First-principles data

crystal; symmetry; system; functional; remark; result; lab value
monoclinic C₁₄H₈O₂; P2₁/c; -; HSE06+D3; -; "a-axis lattice constant 7.710 Å; lattice constant b 3.994 Å; unit-cell edge length c 15.64 Å; density 1.471 g cm⁻³; mean NN distance 1.157 Å; angle between the a and c axes of the conventional cell 102.6 deg"; -
monoclinic CoPt₃Ni₄; C2/m; -; HSEsol; -; "electronic density of states near the Fermi level (within about 0.2 eV) 0.324 states/eV per atom; spin polarization near the Fermi level -24.40 %; maximum site-projected spin moment 2.220 μ_B"; -
nickeline (NiAs); P63/mmc; -1.5% biaxial strain in the (10-10) plane; PET-OMat-S (machine-learned potential); -; "E_strain 3.601 meV/atom; average in-plane normal stress (+ tensile, − compressive) -2.676 GPa"; -
triclinic Pt₂NiPdSe₈; P1̄; -; r2SCAN+rVV10; -; E_f -0.38 eV/atom; -
monoclinic GdO₂; C2/m; -; DFT-HSE06; -; Debye temperature Θ_D from the average sound velocity 358.6 K; -
YNi2TaO6; R3; -; DFT-r2SCAN; doubtful; direction-averaged hole mass m_h (harmonic mean) 3.856 mₑ; -
rhombohedral Pd₂Te₃; R3̄; -; LAK; doubtful: it includes the strain energy of another functional's geometry; E_f -0.23 eV/atom; -
tetragonal ZrHf₂N; P4/nmm; -; DFT-PBEsol; -; "density 11.36 g cm⁻³; mean NN distance 2.426 Å; a-axis lattice constant 3.222 Å; unit-cell edge length c 13.02 Å; mean distance between the Hf site and its first-shell neighbors 3.002 Å"; -
GdScCu4; Pmna; -; DFT-PBEsol; -; "a-axis lattice constant 6.476 Å; lattice constant b 8.401 Å; unit-cell edge length c 7.137 Å; density 7.807 g cm⁻³; mean NN distance 2.538 Å"; -
orthorhombic Nb₆Mg₃Ag; Amm2; on the lattice of Nb6AgHg3; DFT-r2SCAN; -; "mean NN distance 2.833 Å; average nearest-neighbor distance at the 14-coordinate Mg site 3.146 Å"; -
Sr2CuWO6; I4/m; -0.75% biaxial strain in the (100) plane; DFT-r2SCAN; -; "unit-cell edge length c 8.540 Å; density 6.960 g cm⁻³; mean NN distance 2.066 Å; minimum first-shell coordination distance d_min of Sr 2.622 Å; largest Sr–ligand distance in the first coordination shell 2.717 Å; strain component in the direction normal to (100) 0.567 %"; unstrained Sr2CuWO6 (I4/m): a = 5.417, c = 8.398 Å (diffraction)
orthorhombic CdSnSb₂; Pmm2; -; DFT-HSE06; -; calculated bandgap 0.00 eV; -
tetragonal FeRh₂Ge; I4/mmm; spins parallel; DFT-r2SCAN; -; average volume per atom 13.5 Å³ per atom; -
monoclinic Cd₅ZnS₂Te₄; Cm; -; BEEF-vdW; -; direction-averaged hole mass m_h (harmonic mean) 0.189 mₑ; -
tetragonal ScZr₄TiPb₄; P4/m; -; DFT-HSE06; -; B_0 101 GPa; -
ZnHfO3; Amm2; -; SevenNet-0 (machine-learned potential); -; average volume per atom 17.5 Å³ per atom; -